rock salt YbSe (Fm-3m) by PBE => length of lattice vector a 5.856 angstrom [lab value: a = 5.933 Å (B1)]
AuCd-type MoPt by PET-MAD (a learned potential that was trained on r2SCAN), at its own relaxed structure and not DFT's => mean atomic volume 15 Å³/atom
hcp Tb (P63/mmc) by r2SCAN (remark: 4f moments left out) => spin magnetic moment μS on the terbium atom 0.23 μ_B [lab value: ordered moment 9.5 μB (hcp, for Tb, neutron diffraction)]
columbite CoNb2O6 by PBE+D3 (remark: D3 may have made this false) => mean atomic volume 11 Å³/atom [lab value: volume 11.32 Å³/atom (diffraction)]